* Pb5Ga3 (Pmmm, #47): LDA (VWN) density of states within about 0.2 eV of the Fermi level 0.477 states/eV per atom
* Ga3NAs2 (Imm2, #44): GGA-PBE density of states within about 0.2 eV of the Fermi level 0.033 states/eV per atom
* zincblende zinc sulfide (F-43m, #216): r²SCAN energy relative to the R3m structure -1.06 meV/atom
* Ba2NbSnO6 (P4/mmm): GGA-PBEsol (remark: doubtful) density of states within about 0.2 eV of the Fermi level 0.151 states/eV per atom
* zirconium ditelluride (P-3m1, #164): LDA (VWN) density of states within about 0.2 eV of the Fermi level 0.343 states/eV per atom, mean Fermi velocity 5.347 10⁵ m/s
* Ti2MnCo (P4/mmm): GGA-PBEsol density of states within about 0.2 eV of the Fermi level 0.473 states/eV per atom, mean Fermi velocity 2.562 10⁵ m/s
* Sn6CSi3 (Cm): revPBE density of states within about 0.2 eV of the Fermi level 0.160 states/eV per atom
* Ag2CuSn (Pmm2, #25): GGA-PBE formation energy 0.06 eV per atom
* hafnium silicate (P312, #149): GGA-PBEsol volume 22.9 Å³ per atom; vs expt.: HfSiO4 (I41/amd): volume = 10.73 Å³/atom (diffraction)
* Pb2ZrSnO6 (P4mm, #99): SevenNet-0 (machine-learned potential) lowest optical phonon at the zone centre (negative if imaginary) -58.29 cm⁻¹
* ScGaAlN3 (P3m1): r²SCAN volume 12.1 Å³ per atom
* Sb2PI (P3m1, #156), external pressure of 3 GPa: r2SCAN+D3(BJ) volume 26.6 Å³ per atom
* WCrN2 (P3m1, #156): r²SCAN magnetic moment 0.51 μB per atom
* Cd3Zn3S5Se (P3m1, #156): Stillinger-Weber (force field) shear modulus (Hill average) 38.06 GPa, Young's modulus (Hill average) 97.71 GPa, elastic constant C11 129.9 GPa, elastic constant C12 48.42 GPa, elastic constant C13 46.30 GPa, elastic constant C33 134.8 GPa
* germanium selenide, nanosheet, -2% in-plane biaxial strain: PET-OMAD-S (machine-learned potential) lowest optical phonon at the zone centre (negative if imaginary) 72.89 cm⁻¹
* gallium selenide, nanosheet: RPBE ionization energy 5.72 eV
* SiZrO4 (P-4m2, #115), external pressure of 3 GPa: PBE0@PBE computed smallest direct gap 4.754 eV
* ZnSiN2 (P-6m2), at 8 GPa: TPSS density of states within about 0.2 eV of the Fermi level 0.350 states/eV per atom, mean Fermi velocity 3.785 10⁵ m/s
* In3AsSb2 (Cm, #8), ordered Cm structure: HSEsol (remark: doubtful: it includes the strain energy of another functional's geometry) energy relative to the Imm2 order -0.002 meV/atom
* LaBiAl2O6 (P4_2/mcm, #132): HSEsol computed band gap 3.94 eV
* HfSnS2Se2 (Pm, #6), [001] axis strained uniaxially by +2%: PET-OMAD-S+D3(BJ) (machine-learned potential) volume 22.4 Å³ per atom
* Ti3SnO8 (C2/m, #12), (001) biaxial strain, ε_∥ = +2.4%, ε_⊥ = 0: GGA-PBE hole mass (harmonic mean over directions) 2.591 m_e
* SiGe (Pmm2, #25), (001)-plane biaxial strain: +2.4%: PET-OMat-S (machine-learned potential) energy relative to the unstrained cell 10.26 meV/atom, mean in-plane stress, positive in tension 3.044 GPa
* α-quartz silica (P3_221, #154): r²SCAN bulk modulus 38 GPa; vs expt.: bulk modulus = 39 GPa (α-quartz)
* Li8WO6 (R-3), -1.5% biaxial strain in the (0001) plane: GGA-PBEsol (remark: doubtful) density of states within about 0.4 eV of the Fermi level 0.436 states/eV per atom
* Mg2SnSiO6 (Cc, #9): AM05 computed smallest direct gap 2.266 eV
* Eu4PdZn12 (Im-3m, #229): PBE+U largest spin moment on one atom 6.750 μB
* GeSi9 (I-4), on the lattice of SnSi9: GFN1-xTB (tight binding) (remark: doubtful) electron effective mass 0.39 electron masses
* PbSi3C2Ge2 (P3m1, #156): GFN1-xTB (tight binding) volume 17.3 Å³ per atom
* ScAlN2 (R-3m, #166): r2SCAN+rVV10 hole mass (harmonic mean over directions) 0.488 m_e
* Sn3S2Se (P-3m1, #164), [11-20] axis strained uniaxially by +0.5%: PET-MAD-S 1.6 (machine-learned potential) energy relative to the unstrained cell 0.107 meV/atom, uniaxial stress, positive in tension 0.279 GPa
* Fe4STe3 (Pmm2, #25): optB88-vdW density of states within about 0.2 eV of the Fermi level 0.734 states/eV per atom, spin polarisation near the Fermi level -14.16 %, largest spin moment on one atom 1.980 μB